1. tetragonal CuPt2Y in #123: AM05 average volume per atom 16 Å³/atom
2. rhombohedral LaNaS2 in #166: r2SCAN average volume per atom 26 Å³/atom
3. triclinic GaAlIn2Se4 in #1: r2SCAN average volume per atom 27 Å³/atom
4. monoclinic PtBiIn3 in #8: PBEsol average volume per atom 26 Å³/atom
5. monoclinic In2Al2GaBAs6 in #8: GAM average volume per atom 24 Å³/atom
6. orthorhombic Zr2HfCN2 in #44: HSE06 average volume per atom 12 Å³/atom
7. Ru: PBEsol average volume per atom 13 Å³/atom; vs experiment: volume 13.55 Å³/atom (diffraction)
8. tetragonal Nb4Ta2TiZrGe4 in #107: r2SCAN average volume per atom 17 Å³/atom
9. orthorhombic Ag5CuPt2La4 in #42: HISS average volume per atom 24 Å³/atom
10. γ-CuBr in F-43m: AM05 average volume per atom 22 Å³/atom; vs experiment: volume 23.03 Å³/atom (diffraction)
11. monoclinic BiCuSrTe3 in #11: PBEsol average volume per atom 31 Å³/atom
12. monoclinic Nb4S5Se3 in #8: r2SCAN+D3(BJ)-ATM average volume per atom 21 Å³/atom
13. monoclinic HfPbO3 in #11: PET-OMAD-S (machine-learned potential) average volume per atom 15 Å³/atom; vs experiment: HfPbO3 (Pbam): volume 14.10 Å³/atom (100 K, diffraction)
14. orthorhombic Al3PtHf2 in #65: PET-OMat-S (machine-learned potential) average volume per atom 17 Å³/atom
15. rhombohedral SnCr2NiO6 in #146: r2SCAN+rVV10 average volume per atom 10 Å³/atom
16. hexagonal ZnAuNd2Si2 in #187: PBEsol average volume per atom 21 Å³/atom
17. tetragonal RuYLa2Ca in #123: TM average volume per atom 34 Å³/atom
18. monoclinic AlIn2As2Sb in #8: r2SCAN+D3(BJ) average volume per atom 28 Å³/atom
19. rhombohedral V2HfC2 in #166: optB86b-vdW average volume per atom 12 Å³/atom
20. WRu5Al4 in P4/mmm: r2SCAN average volume per atom 14 Å³/atom
21. Sr2FeO3 in Immm: r2SCAN (remark: doubtful) average volume per atom 15 Å³/atom
22. cubic Zn3Hf in #221: PBEsol average volume per atom 16 Å³/atom
23. rhombohedral V2MoS6 in #148, under uniaxial strain of +2.4% in the [11-20] direction: r2SCAN+rVV10 average volume per atom 18 Å³/atom
24. monoclinic Sc2Br4ICl in #8: sX-LDA average volume per atom 30 Å³/atom